{"formula": "AgIn", "sg": "P4/mmm", "case": "-1% biaxial strain in the (100) plane", "xc": "DFT-PBEsol", "lowest optical phonon at the zone centre (negative if imaginary) [cm⁻¹]": 78.58}
{"formula": "zirconium disulfide (ZrS2)", "case": "freestanding sheet, in-plane strain: +1%, biaxial", "xc": "DFT (LDA)", "electron affinity [eV]": 5.5}
{"formula": "Ge3CO8", "sg": "Cmmm, orthorhombic", "xc": "revPBE+D3(BJ)", "computed band gap [eV]": 0.7}
{"formula": "YScGaN3", "sg": "I4mm, tetragonal", "xc": "MACE-MPA-0 (machine-learned potential)", "volume [Å³ per atom]": 13}
{"formula": "magnesium arsenide (Mg3As2)", "sg": "Pn-3m, cubic", "case": "biaxially strained by +2.4% in the (001) plane, cell otherwise fixed", "xc": "DFT-r2SCAN", "lowest optical phonon at the zone centre (negative if imaginary) [cm⁻¹]": 13.19}
{"formula": "TaRhCo2", "sg": "P4/mmm, tetragonal", "xc": "DFT-r2SCAN", "density of states within about 0.2 eV of the Fermi level [states/eV per atom]": 0.651, "mean Fermi velocity [10⁵ m/s]": 3.564}
{"formula": "Sn3Se5S", "case": "freestanding sheet", "xc": "DFT-PBEsol", "remark": "doubtful", "electron affinity [eV]": 5.4}
{"formula": "h-BN", "sg": "P63/mmc", "case": "+1% uniaxial strain along [11-20]", "xc": "rev-vdW-DF2", "volume [Å³ per atom]": 9, "expt.": "unstrained BN (P63/mmc): volume = 9.04 Å³/atom (diffraction)"}
{"formula": "SnSiC2", "sg": "I-42d, tetragonal", "xc": "MS2", "remark": "doubtful: it includes the strain energy of another functional's geometry", "formation energy [eV per atom]": 0.3}
{"formula": "epsilon-silver vanadium oxide", "sg": "C2/m, monoclinic", "case": "-1.5% axial strain in the [001] direction", "xc": "DFT-PBE", "lattice constant a [Å]": 15.56, "lattice constant b [Å]": 3.570, "lattice constant c [Å]": 9.429, "density [g/cm³]": 4.675, "mean distance to the nearest neighbour [Å]": 1.792, "shortest distance from Ag to its first shell of neighbours [Å]": 2.292, "expt.": "Ag2V4O11 (C2/m): a = 15.48, b = 3.582, c = 9.537 Å (on the paper's own axes)"}
{"formula": "Cd2HgSTe2", "sg": "Imm2, orthorhombic", "xc": "r2SCAN+D3(BJ)", "computed band gap [eV]": 0.5}
{"formula": "AuAg", "sg": "Pm-3m, cubic", "xc": "DFT (LDA)", "volume [Å³ per atom]": 16}